Calculated properties

orthorhombic NiNb2S5 in #63 / PET-OMat-S (machine-learned potential) (remark: doubtful: it includes the strain energy of another functional's geometry) / energy of formation -0.9 eV per atom
rhombohedral ScInGaAlO6 in #146 / SevenNet-l3i5 (machine-learned potential) / energy of formation -2.4 eV per atom
monoclinic MgZnSi2N4 in #7 / PET-MAD-S 1.6 (machine-learned potential) / energy of formation -1.2 eV per atom
hexagonal BAs in #194 / MACE-MPA-0 (machine-learned potential) (remark: doubtful: it includes the strain energy of another functional's geometry) / energy of formation 0.4 eV per atom
rhombohedral GaAl4P4As in #160 / LDA (remark: doubtful: it includes the strain energy of another functional's geometry) / energy of formation -0.5 eV per atom
monoclinic InGaAl2O6 in #8 / revPBE / energy of formation -2.2 eV per atom
cubic Mg4SnSiO8 in #216 / r²SCAN (remark: doubtful: it includes the strain energy of another functional's geometry) / energy of formation -2.8 eV per atom
orthorhombic TaNb3As2P2 in #25 / PBEsol / energy of formation -0.9 eV per atom
hexagonal Ag3Cd in #194 / SevenNet-0 (machine-learned potential) / energy of formation -0.1 eV per atom
trigonal PdPtSbSn in #156 / PBEsol / energy of formation -0.5 eV per atom
wurtzite CdTe in P63mc / PBEsol (remark: doubtful: it includes the strain energy of another functional's geometry) / energy of formation -0.4 eV per atom [measured: CdTe (F-43m): formation enthalpy -102 kJ/mol (298 K)]
rhombohedral Sn2S3Te in #166 / PBE / energy of formation -0.3 eV per atom
tetragonal RuCoAl in #107 / PBEsol / energy of formation -0.3 eV per atom
rhombohedral PbZnSeTe in #160, two-dimensional structure, 1 layer / PBE+D3(BJ) / energy of formation -0.2 eV per atom
orthorhombic Y4O4TeSe in #65 / PBE / energy of formation -3.0 eV per atom
monoclinic InAlN2 in #8 / LDA (remark: doubtful: it includes the strain energy of another functional's geometry) / energy of formation -0.9 eV per atom
monoclinic LaYC2I2 in #8, two-dimensional structure, 1 layer / WC (remark: doubtful: it includes the strain energy of another functional's geometry) / energy of formation -1.0 eV per atom
monoclinic MoReS4 in #12, two-dimensional structure, 1 layer / PET-OMAD-S (machine-learned potential) (remark: doubtful: it includes the strain energy of another functional's geometry) / energy of formation -0.7 eV per atom
monoclinic HfTiO4 in #13 / PBE (remark: doubtful: it includes the strain energy of another functional's geometry) / energy of formation -3.3 eV per atom [measured: HfTiO4 (orthorhombic alpha-PbO2 type, disordered, Pbcn): formation enthalpy -2034 kJ/mol (powder, 298 K, oxide-melt solution calorimetry with tabulated oxide enthalpies)]
CaZn2Ge2 in P4/nmm / LDA (remark: doubtful: it includes the strain energy of another functional's geometry) / energy of formation -0.4 eV per atom
BeBr2 in Ibam / PBEsol+D3 / energy of formation -1.2 eV per atom [measured: formation enthalpy -88.4 kcal/mol (298 K)]
rhombohedral Al2PSb in #160 / r²SCAN+rVV10 (remark: doubtful: it includes the strain energy of another functional's geometry) / energy of formation -0.4 eV per atom
Hf2SnGeO8 in Pm / LDA / energy of formation -2.8 eV per atom
cubic KRbWCl6 in #216 / MS2 (remark: doubtful: it includes the strain energy of another functional's geometry) / energy of formation -1.4 eV per atom